First-principles data

PBEsol+SOC gives Co2Ag [P-3m1] a magnetic moment of 1.10 μ_B/atom. PBEsol gives Li2TlAsSe2S2 [Fmm2] an E$_{form}$ of -0.60 eV/atom. r2SCAN predicts that the (11-20) face of MgSc$_4$C$_2$S [P-6m2] (6.7 Å slab) has an average nearest-neighbour interatomic distance of 2.299 angstrom, a height difference between the highest and lowest nuclei in the film of 5.693 angstrom and a smallest interatomic separation of 2.101 angstrom. HSE06 gives a neutral gallium-on-boron antisite (Ga$_\text{B}$) (site 2 of 5) in GaB$_5$P$_6$ [Cm] (24-atom supercell) a computed largest spacing between adjacent energy levels near the Fermi level of 0.966 eV and a computed gap between the highest occupied and lowest unoccupied levels of 0.966 eV. HSE06 gives substitutional manganese on the copper site (Mn$_\text{Cu}$) in Ir$_4$Cu$_3$O$_{12}$ [Im-3] (1 out of 6) (remark: doubtful: the cell isn't fully relaxed) an energy of substitution of -5.82 eV. optB86b-vdW predicts that a (10-10) film of Mg3La3PdIn2 (about 13 Å thick (on the ordered crystal's own axes), with Sn for the outermost In) has a density of states within about 0.2 eV of the Fermi energy of 0.955 states/eV per atom. r2SCAN predicts that substitutional calcium on the strontium site (Ca$_\text{Sr}$) (site 1 of 2) in LiSr$_3$Ru$_2$O$_9$ [P-3] (1 out of 9) has a density of states within about 0.4 eV of the Fermi energy of 0.580 states/eV per atom. MACE-MPA-0 (machine-learned potential) predicts that Zn2MnNbO6 [P1] has a VRH shear modulus G of 61.11 GPa, a Hill-averaged Young's modulus of 158.0 GPa, a VRH Poisson's ratio of 0.293, a longitudinal wave speed c$_L$ in a polycrystal of 6.175 km s⁻¹, a transverse wave speed c$_T$ in a polycrystalline solid of 3.342 km s⁻¹ and a Debye temperature from elastic constants of 493.8 K. SOGGA predicts that the (001) surface of CaBi2O4 [C2/m] (12.2 Å film) has an ionization potential (IP) of 5.50 eV. GW (G0W0@HSE06) gives Li$_2$SnF$_6$ [P321] a computed VBM–CBM gap of 10.78 eV. HSE06 gives the (10-10) face of MgNi$_2$In [P6$_3$/mmc] (3.7 Å slab) (remark: doubtful) a workfunction of 4.43 eV. PBEsol gives UAuSb$_2$ [P4/nmm] a density of states within about 0.4 eV of the Fermi energy of 1.653 states/eV per atom and a largest atomic spin magnetic moment of 2.131 μ_B. r2SCAN gives the neutral palladium vacancy (V$_\text{Pd}$) (site 3 of 5) in BaCaPd$_{10}$ [Pmmm] (relative to the pure elements, supercell of 24 atoms) a defect formation energy of 0.96 eV. HSE06 gives the neutral scandium vacancy (V$_\text{Sc}$) in Sc$_6$ZrS$_8$ [Fm-3m] (relative to the pure elements, supercell of 30 atoms) (remark: doubtful: it includes the strain energy of another functional's geometry) a defect formation energy of 1.48 eV. SOGGA predicts that a neutral Ga vacancy (site 1 of 2) in Ga5AlAs6 [P31m] (36-atom cell, from the pure elements) (remark: doubtful: it includes the strain energy of another functional's geometry) has a defect formation energy of 3.29 eV. DD-r²SCANH predicts that Nb substituting for Sn in CaSnO3 [R-3] (1 in 8) has a computed largest spacing between adjacent energy levels near the Fermi level of 3.842 eV, a computed gap between the highest occupied and lowest unoccupied levels of 2.357 eV, a M$_{tot}$ per cell of 1 μ_B and a largest atomic spin magnetic moment of 0.556 μ_B. Experimentally, undoped CaSnO3 (R-3) has a band gap of 4.4 eV (powder, optical absorption). PBEsol gives Mo substituting for Nb (site 2 of 2) in HfNb2V3N6 [P3m1] (1 in 8) a density of states within about 0.4 eV of the Fermi energy of 0.377 states/eV per atom. PBEsol gives Rh substituting for Cu in stannite Cu2CdSiTe4 [I-42m] (1 in 8) (remark: doubtful: the moment doesn't fit the electron count, so bands are partly filled on this k-mesh) a computed gap between the highest occupied and lowest unoccupied levels of 0.000 eV. B3LYP gives substitutional titanium on the indium site (Ti$_\text{In}$) in InGa$_3$As$_2$Sb$_2$ [C2] (1 out of 4) a computed largest spacing between adjacent energy levels near the Fermi level of 1.208 eV, a computed gap between the highest occupied and lowest unoccupied levels of 1.208 eV, a M$_{tot}$ per cell of 1 μ_B and a largest atomic spin magnetic moment of 0.892 μ_B. r²SCAN+rVV10 predicts that a neutral Co-on-Ni antisite (next to 2 Co, 6 Fe and 4 Ni) in Fe2CoNi3 [Cmmm] (36-atom cell, from the pure elements) has a defect formation energy of 0.15 eV. PBEsol+SOC predicts that substitutional sodium on the hafnium site (Na$_\text{Hf}$) in tetragonal SrHfO$_3$ (25% Na doping) has a M$_{tot}$ per cell of 2.982 μ_B, a largest atomic spin magnetic moment of 0.454 μ_B and a largest orbital moment magnitude on any atom of 0.013 μ_B. r2SCAN predicts that the (100) face of CuInS$_2$ [Pnma] (12.8 Å slab) has an EA of 4.81 eV. Experimentally, CuInS2 (chalcopyrite, I-42d) has an electron affinity of 4.04 eV. r²SCAN+rVV10 predicts that the neutral gold vacancy (V$_\text{Au}$) (site 1 of 3) in MnAu$_5$Zn$_2$ [Pbam] (32-atom supercell) has a density of states within about 0.4 eV of the Fermi energy of 0.322 states/eV per atom, a spin polarization around the Fermi energy of -11.33 %, a M$_{tot}$ per cell of 17.28 μ_B and a largest atomic spin magnetic moment of 4.302 μ_B. LDA gives the (100) face of BeCu$_2$Br$_4$ [I-42m] (8.4 Å slab) (remark: doubtful: it includes the strain energy of another functional's geometry) a surface energy of 0.21 J m⁻².